First-principles data

SnIn2ZnO6 (R-3, rhombohedral) | GGA-PBEsol | volume 12 Å³/atom
orthorhombic perovskite TiCaO3 | rigid-ion Morse (force field) | volume 11 Å³/atom [measured: volume 11.18 Å³/atom (298 K, diffraction)]
ZnBeS2 (P3m1, trigonal) | WC | volume 17 Å³/atom
Ti8NbVCo2 (I4/mmm), +1% biaxial strain in the (001) plane | MACE-MPA-0 (machine-learned potential) | volume 16 Å³/atom
Mg2ScSn (P4/mmm), -1.2% biaxial strain in the (001) plane | GGA-PBEsol | volume 21 Å³/atom
TiAuZnIn (F-43m) | SCAN+rVV10 | volume 17 Å³/atom
Sr4Te3 (R-3m) | LC-ωPBE | volume 41 Å³/atom
ordered In0.5Al0.25Ga0.25P0.5Sb0.5 (Cm, monoclinic), -1.6% (010) biaxial strain | GGA-PBEsol | volume 26 Å³/atom
L12 Pt3Ti | MS-PBEl | volume 15 Å³/atom [measured: volume 14.80 Å³/atom (diffraction)]
Mo2WZrSi8 (P4/mmm, tetragonal) | GGA-PBEsol | volume 14 Å³/atom
Si5C (I-4m2), +2.25% biaxial strain in the (001) plane | MEAM (force field) | volume 17 Å³/atom
stishovite (SiO2) | GGA-PBEsol | volume 8 Å³/atom [measured: volume 7.77 Å³/atom (diffraction)]